First-principles data

Crystal; Symmetry; experiment; Functional; Volume per atom [Å^3/atom]
tetragonal MnZnGe; P4/nmm, #129; -; DFT-r2SCAN; 15.8
chromium jarosite (KCr₃(SO₄)₂(OH)₆); -; -; r2SCAN+U; 10.0
rhombohedral Ti₃N₂; R3̄c, #167; -; DFT-r2SCAN; 11.1
BiCuOSe; P4/nmm; -; DFT-r2SCAN; 17.3
cubic Sc₂V₂O₇; Fd3̄m, #227; -; r2SCAN+U; 10.3
rhombohedral Mg₄Pd₃Cu; R3̄m, #166; -; DFT-r2SCAN; 15.6
rhombohedral Zr₃TaSe₈; R3̄m, #166; -; r2SCAN+rVV10; 25.1
orthorhombic Hg₂PI; Pmma, #51; -; HSE06+D3; 29.9
ZnAlPSe; R3m; -; DFT-r2SCAN; 21.5
trigonal Ba₄Nb₂O₉; P321, #150; -; DFT-r2SCAN; 17.3
orthorhombic CaMoO₃; -; volume 11.84 Å³/atom (diffraction); r2SCAN+U; 12.0
triclinic AgZn₃GaS₅; P1, #1; -; r2SCAN+rVV10; 20.1